Simulation summary

We ran SevenNet-l3i5 (machine-learned potential) on SrZn2Ga2 (space group P4/nmm) and found that its elastic constant C44 is 14.64 GPa.
We ran PBEsol on KSrCO3F (space group P-6m2) ((0001) plane strained biaxially by +2%) and found that its mean electron effective mass is 0.59 electron masses.
We ran PBE on ordered W0.75Mo0.25Fe2 (space group P3m1) ((10-10) plane strained biaxially by +2%) (remark: doubtful) and found that its volume is 12.5 Å³ per atom.
When MgCd2SSe2 (space group P-3m1) is calculated with PET-OMat-S (machine-learned potential), the shear modulus (Hill average) is 33.68 GPa, the Young's modulus (Hill average) is 86.33 GPa, the elastic constant C11 is 112.3 GPa, the elastic constant C12 is 42.65 GPa, the elastic constant C13 is 43.58 GPa and the elastic constant C33 is 109.0 GPa.
We ran GFN1-xTB (tight binding) on CuPt-ordered GaAlAs2 (space group R3m) (-1.5% uniaxial strain along [0001]) (remark: without LO-TO splitting) and found that its highest zone-center phonon frequency is 331 cm⁻¹.
We ran GW (G0W0@PBE) on antifluorite Na2Te (+1.6% [111] uniaxial strain) and found that its calculated smallest direct gap is 3.309 eV.
We ran LDA on PdNiSi2 (space group Pmn21) ((010) plane strained biaxially by -1%) and found that its lattice constant a is 3.357 Å, its lattice constant b is 5.380 Å, its lattice constant c is 5.715 Å, its density is 7.120 g/cm³, its mean distance to the nearest neighbour is 2.311 Å and its shortest distance from Pd to its first shell of neighbours is 2.315 Å.
When Bi2RuFeO6 (space group R3) (+1.6% [0001] uniaxial strain) is calculated with CHGNet 0.3.0 (machine-learned potential), the volume is 13.2 Å³ per atom.
When Ge3C (space group P-4m2) is calculated with PBE (remark: without LO-TO splitting), the highest zone-center phonon frequency is 540 cm⁻¹.
We ran PBE on B1 InN and found that its density of states within about 0.4 eV of the Fermi level is 0.028 states/eV per atom.
When BaCaHfZrO6 (space group I-4) (-0.5% biaxial strain in the (100) plane) is calculated with MACE-MPA-0 (machine-learned potential), the energy relative to the unstrained cell is 0.703 meV/atom and the mean in-plane stress, positive in tension is -1.596 GPa.
When CuLi2F3 (space group Immm) (under 4.5 GPa) is calculated with WC, the calculated band gap is 0.30 eV.
We ran PBEsol on Sr2HfTiO6 (space group Amm2) (-3% [010] uniaxial strain) and found that its energy relative to the unstrained cell is 9.148 meV/atom and its uniaxial stress, positive in tension is -7.422 GPa.
Experimentally, unstrained Si3N4 (cubic spinel, Fd-3m) has a band gap of 4.8 eV (powder, soft X-ray absorption and emission spectroscopy). When γ-Si3N4 ((110) plane strained biaxially by +0.8%) is calculated with r2SCAN, the calculated band gap is 3.84 eV.
When Sn4S2SeTe (space group I-4m2) (on the lattice of Ge4S2SeTe) is calculated with r2SCAN, the mean distance to the nearest neighbour is 2.717 Å and the mean distance from the Sn site to its 6 nearest neighbours is 2.809 Å.
When hexagonal Ce3Al is calculated with PBEsol, the density of states within about 0.2 eV of the Fermi level is 3.447 states/eV per atom, the spin polarisation near the Fermi level is 27.95 % and the largest spin moment on one atom is 0.354 μB.
We ran LDA on Mn2SeTe (space group P-6m2) (+0.5% biaxial strain in the (11-20) plane) and found that its largest spin moment on one atom is 4.164 μB, its energy relative to the unstrained cell is 0.321 meV/atom and its mean in-plane stress, positive in tension is 0.596 GPa.
When ordered W0.5Mo0.5O3 (space group P4mm) ((001) plane strained biaxially by +2%) is calculated with PBE, the volume is 14.7 Å³ per atom.
We ran PBE on CdZn3S4 (space group P3m1) (+2.4% uniaxial strain along [0001], other dimensions held) and found that its static dielectric constant is 10.0.
We ran PBE on ordered Sc0.8Al0.2N (space group R-3m) and found that its lattice constant a is 3.142 Å, its lattice constant c is 38.32 Å, its density is 4.209 g/cm³ and its mean distance to the nearest neighbour is 2.209 Å.
When α-quartz SiO2 (+2.4% strain along [0001], no Poisson relaxation) is calculated with non-SCC DFTB (tight binding), the energy relative to the unstrained cell is 1.523 meV/atom and the uniaxial stress, positive in tension is 1.629 GPa.
We ran PBEsol on ordered Al0.75Ga0.25N (space group Pm-3m) (under 8 GPa) and found that its volume is 8.4 Å³ per atom.
When tetragonal Sr3Ru2O7 is calculated with WC, the density of states within about 0.4 eV of the Fermi level is 0.429 states/eV per atom, the spin polarisation near the Fermi level is -21.57 % and the largest spin moment on one atom is 1.183 μB.
In the lab, Si0.5Ge0.5 (diamond-type random alloy, Fd-3m) shows a highest zone-centre phonon of 490 cm⁻¹ (film, 300 K, Raman scattering). We ran SevenNet-0 (machine-learned potential) on ordered Si0.5Ge0.5 (space group Imm2) (remark: without LO-TO splitting) and found that its highest zone-center phonon frequency is 387 cm⁻¹.